Computed values

Mg1 Ni1 O6 Y2 (P2<sub>1</sub>/m, monoclinic); r2SCAN+U; formation energy: -2.8 eV/atom
silver indium ditelluride (I-42d, tetragonal); r2SCAN; formation energy: -0.4 eV/atom [measured: formation enthalpy = -115.1 kJ/mol (powder, 298 K, solid-state EMF at 420-489 K)]
La2 O13 Zr5 (P1, triclinic); a learned potential, on a structure that the potential relaxed and DFT didn't; volume by a learned potential, on a structure that it relaxed and DFT didn't: 12.54 Å³ per atom; formation energy by a learned potential, on a structure that it relaxed and DFT didn't: -3.799 eV per atom; energy above rivals by a learned potential, on a structure that it relaxed and DFT didn't: 46 meV per atom
Ga4 Sb2 Se1 Sn1 (I-42m, tetragonal); r2SCAN+rVV10; density: 5.44 g/cm³; energy above competing phases: 47 meV/atom; cohesive energy: 3.21 eV/atom
HgPo (F-43m); r2SCAN+rVV10; bulk modulus: 38 GPa
Ni3 Pd3 Ta2 (P4mm, tetragonal), neutral Ni vacancy; r2SCAN; change of the net moment by a vacancy: 0.00 μB
Al8 Ni7 Sr1 (R3m, rhombohedral), temperature: 1000, phases: crystal; r2SCAN; volume of the crystal at 1000 K, by ab initio dynamics: 15.02 Å³ per atom
Co2 Ni1 (P-3m1, trigonal), (0001) surface; r2SCAN (remark: on (0001), with the saddle 0.42 eV below the gas); barrier to splitting gaseous H2S in r2SCAN: 0.00 eV
Na4Al3Ge3O12(NO2) (P-4); HSE06; calculated band gap: 5.0 eV
ordered NiGa<sub>0.5</sub>Al<sub>0.5</sub> (P-6m2, hexagonal); r2SCAN; magnetic moment: 0.0 μB/atom
C1 Hf1 N3 Ti3 (R3m, rhombohedral); r2SCAN; volume: 10 Å³/atom
manganese(II) orthogermanate (Imma, orthorhombic); r2SCAN+U; volume: 11 Å³/atom